Crystal, Symmetry, Method, Result, experimental value
MgIBr, P3̄m1, DFT-r2SCAN, high-frequency dielectric constant ε_∞ (r2SCAN) 3.62, -
LuScN₂, R3̄m, DFT-r2SCAN, magnetic moment 0.0 μB per atom, -
Ba₄Bi₂O(001) slab, I4/mmm, "HSE06, with the vacuum from r2SCAN+rVV10", HSE06 ionisation potential (IP) for the lowest-energy facet 3.66 eV; electron affinity χ calculated with HSE06 2.61 eV, -
cubic lanthanum oxyfluoride, F4̄3m, DFT-r2SCAN, formation energy from the elements -4.1 eV per atom, "LaOF (R-3m): formation enthalpy -1211 kJ/mol (powder, 298 K, oxide melt drop solution calorimetry)"